DFT results

When HfZr3N (Pm-3m) is calculated with HSE06 (remark: doubtful: it includes the strain energy of another functional's geometry), the formation energy per atom is -0.76 eV/atom. When Ni2B (P63/mmc) is calculated with PBEsol, the bulk modulus is 229 GPa. In the lab, Ni2B (I4/mcm) shows a bulk modulus of 236.8 GPa (powder, high-pressure X-ray diffraction). We ran r2SCAN+rVV10 on Ni10PdMn (C2/m) and found that its formation energy per atom is -0.05 eV/atom. We ran PBEsol on CsCO3 (R-3c) and found that its bulk modulus is 13 GPa. We ran PBEsol on InAl3Mg2Se8 (R-3m) and found that its computed energy gap is 1.09 eV. When GaInSe2 (Pmn21) is calculated with PET-OMAD-S (machine-learned potential), the Voigt–Reuss–Hill shear modulus is 18.48 GPa, the modulus of elasticity (Hill average) is 45.76 GPa, the Hill-averaged Poisson ratio is 0.238, the longitudinal sound velocity vl (polycrystalline) is 3.009 km s⁻¹, the transverse wave speed cT in a polycrystalline solid is 1.764 km s⁻¹ and the Debye temperature derived from elastic moduli is 202.0 K. We ran PBEsol on CdMg2Be3Se6 (C2) and found that its formation energy per atom is -0.83 eV/atom. We ran r2SCAN on LuNaO2 (P63/mmc) and found that its static dielectric constant is 13.7.